Q: What does HSE06 give for MgScAlO<sub>4</sub> (magnesium scandium aluminum oxide) (No. 160)?
A: The computed min. direct gap is 6.11 eV.

Task: estimate the r²SCAN result for the (213) face of FeIr<sub>3</sub> intermetallic (No. 139).
Answer: surface formation energy 2.67 J/m2

Q: What does r²SCAN give for the (110) surface of TaGe (Immm)?
A: The surface formation energy is 1.60 J/m2.

Q: What does r²SCAN give for Hf<sub>2</sub>NbAl intermetallic (No. 63)?
A: The specific surface energy of the easiest face in its most favourable termination is 1.97 J/m2.

Q: What does r²SCANh give for Y<sub>16</sub>Zn<sub>7</sub>CrS<sub>32</sub> (yttrium zinc chromium sulfide) (No. 215) (remark: the magnetic order is undecided)?
A: The largest atom-resolved magnetic moment is 3.42 Bohr magnetons and the J<sub>s</sub> is 0.04 T.

Q: What does HSE06 give for AgF<sub>12</sub>Sb<sub>2</sub> (No. 2)?
A: The computed electronic band gap is 3.06 eV.

Q: What does r²SCAN+rVV10 give for La<sub>4</sub>As<sub>3</sub> (lanthanum arsenide) (No. 220)?
A: The elongation of the Wulff shape is 1, the flatness of the equilibrium crystal shape is 1, the average surface energy γ<sub>avg</sub> of the Wulff particle is 1.10 J/m2, the energy of formation for a particle 5 nanometres in size is -1.316 eV per atom, the equilibrium morphology sphericity is 0.97 and the area fraction of {100} facets in the Wulff shape is 11.9 %.

Task: estimate the r²SCAN+rVV10 result for NbGaGe (niobium gallium germanide) (No. 63).
Answer: shear modulus of elasticity 99 GPa and Young's modulus of elasticity 243 GPa

Task: estimate the r²SCAN result for the (110) surface of Ag3P2O7 (Imma).
Answer: surface formation energy 0.51 J/m2

Q: What does r²SCAN give for the (001) face of Mg<sub>4</sub>Ti<sub>5</sub>NbO<sub>16</sub> (magnesium titanium niobium oxide) (No. 1)?
A: The surface formation energy is 0.82 J/m2.

Q: What does r²SCAN give for the (010) face of MgAgAl intermetallic (No. 38)?
A: The WF is 4.24 eV.

Task: estimate the r²SCAN result for the (02-21) face of ZrTi<sub>2</sub>Ni<sub>9</sub> intermetallic (No. 166) (non-spin-polarized).
Answer: surface formation energy 2.42 J/m2

Q: What does HSE06 give for enargite-type Cu<sub>3</sub>PS<sub>4</sub>?
A: The magnetic moment is 0.00 μ_B/atom.

Q: What does r²SCAN give for Sc<sub>5</sub>Pt<sub>6</sub>Cd intermetallic (No. 71)?
A: The bulk modulus is 145 GPa.

Q: What does r²SCAN give for LaAu intermetallic (No. 62)?
A: The magnetic moment is 0.00 μ_B/atom.

Task: estimate the r²SCAN+rVV10 result for ordered KTe<sub>0.5</sub>S<sub>1.5</sub> (No. 147).
Answer: bulk modulus 15 GPa

Task: estimate the r²SCAN+rVV10 result for huanzalaite (MgO<sub>4</sub>W).
Answer: mass per unit volume 6.96 g/cm3 and cohesion energy 6.30 eV per atom
When it is measured, the density is 6.89 g/cm³.

Task: estimate the r²SCAN result for Ge<sub>2</sub>IrO<sub>48</sub>Si<sub>21</sub> (No. 5).
Answer: volume per atom 12.8 Å3/atom

Q: What does r²SCAN give for Sc<sub>2</sub>Tc<sub>3</sub>Si<sub>4</sub> (scandium technetium silicide) (No. 14)?
A: The mass per unit volume is 6.14 g/cm3, the formation energy with respect to competing phases is -112 meV atom⁻¹, the cohesion energy is 5.87 eV per atom and the Fermi-level density of states is 0.50 per eV per atom.

Q: What does r²SCAN give for Mo11FeSi24 (C2)?
A: The magnetic moment is 0.00 μ_B/atom.

Task: estimate the r²SCAN result for Ag<sub>2</sub>GeMgSe<sub>4</sub>(001) surface (No. 82) (remark: may be polar).
Answer: surface formation energy 0.49 J/m2

Q: What does r²SCAN give for cubic GaLaO<sub>3</sub>?
A: The volume per atom is 11.7 Å3/atom.
As measured, GaLaO3 (Pnma) has a volume of 11.78 Å³/atom (diffraction).

Task: estimate the r²SCAN result for Sr<sub>2</sub>La<sub>2</sub>O<sub>5</sub> (strontium lanthanum oxide) (No. 64).
Answer: magnetic moment 0.00 μ_B/atom

Q: What does r²SCAN give for Ba<sub>3</sub>Pt<sub>4</sub>Bi<sub>4</sub> intermetallic (No. 71)?
A: The mass per unit volume is 10.35 g/cm3, the formation energy with respect to competing phases is 43 meV atom⁻¹, the cohesion energy is 4.21 eV per atom and the Fermi-level density of states is 0.54 per eV per atom.